{"formula": "C15 MgCu2", "case": "at 5 GPa", "xc": "GGA-PBEsol", "lowest optical phonon at the zone centre (negative if imaginary) [cm⁻¹]": 112.5}
{"formula": "orthorhombic Nb1 S5 Ta1", "sg": "Amm2, No. 38", "case": "at 1.5 GPa", "xc": "GGA-PBE", "volume [Å³ per atom]": 24.2}
{"formula": "tetragonal Au1 Hf1 P1 Si1", "sg": "P4/nmm, No. 129", "xc": "PET-OMAD-S (machine-learned potential)", "remark": "without LO-TO splitting", "top optical phonon [cm⁻¹]": 304}
{"formula": "GeSi7C8", "sg": "P3m1", "case": "+1.5% shear strain between [1-100] and [0001]", "xc": "GFN1-xTB (tight binding)", "calculated smallest direct gap [eV]": 3.196}
{"formula": "hexagonal Al1 N1", "sg": "P-6m2, No. 187", "xc": "rVV10", "volume [Å³ per atom]": 12.9, "lab value": "Al1 N1 (P63mc): volume 10.43 Å³/atom (diffraction)"}
{"formula": "orthorhombic Cd4 Pb1 Se5", "sg": "Imm2, No. 44", "xc": "vdW-DF2", "remark": "doubtful: it includes the strain energy of another functional's geometry", "energy of formation [eV per atom]": -0.51}
{"formula": "tetragonal In2 Ir3 Li1 Mg2", "sg": "P-4m2, No. 115", "xc": "GGA-PBE", "volume [Å³ per atom]": 16.3}
{"formula": "wurtzite GaN", "sg": "P6_3mc, No. 186", "case": "under biaxial strain of +0.8% in the (10-10) plane", "xc": "GFN1-xTB (tight binding)", "remark": "without LO-TO splitting", "top optical phonon [cm⁻¹]": 451, "lab value": "unstrained GaN (P63mc): highest zone-centre phonon 692 cm⁻¹ (300 K, inelastic x-ray scattering)"}
{"formula": "CsCl-type NiMn", "case": "uniaxial [111] strain of -3%", "xc": "GGA-PBEsol", "calculated band gap [eV]": 0.00, "lab value": "unstrained NiMn (L1_0, P4/mmm): band gap 0 eV (a metal, no gap)"}
{"formula": "monoclinic N4 Nb1 Ti2 V1", "sg": "C2/m, No. 12", "case": "under biaxial strain of +3.6% in the (001) plane", "xc": "GGA-PBEsol", "longest distance from Ti to its first shell of neighbours [Å]": 2.202, "strain normal to the (001) plane [%]": -2.122}
{"formula": "trigonal Cd1 H2 O2", "sg": "P-3m1, No. 164", "case": "-2.4% (0001) biaxial strain, out-of-plane dimension fixed", "xc": "LDA", "calculated band gap [eV]": 1.67, "lab value": "Cd1 H2 O2 (P-3m1): band gap 4.45 eV (nanostructure, 40 nm, optical absorption)"}
{"formula": "Cd8Se3Te5", "sg": "Pm", "case": "Pm order with 54% unlike pairs", "xc": "bond-order (force field)", "volume [Å³ per atom]": 31.5}
{"formula": "trigonal Mo1 Re1 S3 Se1", "sg": "P3m1, No. 156", "xc": "LDA", "density of states within about 0.2 eV of the Fermi level [states/eV per atom]": 0.406}
{"formula": "Li2RhAlO4", "sg": "P-3m1", "xc": "SCAN", "mean electron mass [electron masses]": 0.89}
{"formula": "orthorhombic Al1 As1 In1 P1", "sg": "Pmm2, No. 25", "case": "in the unit cell of InGaAsP", "xc": "LDA", "lowest optical phonon at the zone centre (negative if imaginary) [cm⁻¹]": 78.82}
{"formula": "cubic Fe", "sg": "Fm-3m, No. 225", "case": "ferromagnetic order", "xc": "GGA-PBE", "remark": "doubtful", "volume [Å³ per atom]": 10.6, "lab value": "Fe (Fm-3m): volume 11.58 Å³/atom (diffraction)"}
{"formula": "trigonal Cd5 S2 Se4 Sn1", "sg": "P3m1, No. 156", "xc": "GGA-PBE", "calculated band gap [eV]": 0.68}
{"formula": "tetragonal Co2 Fe3", "sg": "I4/mmm, No. 139", "xc": "GGA-PBEsol", "net moment [μB per atom]": 2.26}
{"formula": "rhombohedral C2 Hf2 N3 Nb3", "sg": "R3m, No. 160", "case": "at 6 GPa", "xc": "r²SCAN", "lattice constant a [Å]": 3.165, "density [g/cm³]": 10.46, "mean distance to the nearest neighbour [Å]": 2.199, "mean distance from the Hf site to its 6 nearest neighbours [Å]": 2.218}
{"formula": "wurtzite AlAs", "case": "+3% (0001) biaxial strain, out-of-plane dimension fixed", "xc": "GW (G₀W₀@LDA)", "calculated smallest direct gap [eV]": 1.746, "lab value": "unstrained AlAs (F-43m): smallest direct gap 3.0 eV (300 K)"}
{"formula": "α-Rh2O3", "case": "under biaxial strain of +2% in the (0001) plane", "xc": "PET-OMat-S (machine-learned potential)", "remark": "without LO-TO splitting", "top optical phonon [cm⁻¹]": 574}
{"formula": "ZrNb3Si4", "sg": "Pm", "xc": "PET-MAD-S 1.6 (machine-learned potential)", "shear modulus (Hill average) [GPa]": 107.9, "Young's modulus (Hill average) [GPa]": 268.9, "Poisson's ratio (Hill average)": 0.245, "longitudinal speed of sound in a polycrystal [km/s]": 7.100, "transverse speed of sound in a polycrystal [km/s]": 4.124, "elastic Debye temperature [K]": 543.2}
{"formula": "monoclinic Ge1 Ru4 Si3", "sg": "P2_1, No. 4", "xc": "SevenNet-l3i5 (machine-learned potential)", "lowest optical phonon at the zone centre (negative if imaginary) [cm⁻¹]": 74.06}
{"formula": "rhombohedral Au1 O2 V1", "sg": "R-3m, No. 166", "case": "uniaxial [0001] strain of +0.75%", "xc": "PBE+D3(BJ)", "density of states within about 0.2 eV of the Fermi level [states/eV per atom]": 0.399, "mean Fermi velocity [10⁵ m/s]": 3.103, "spin polarisation near the Fermi level [%]": 75.33, "largest spin moment on one atom [μB]": 0.969, "energy relative to the unstrained cell [meV/atom]": 0.006, "uniaxial stress, positive in tension [GPa]": 0.342}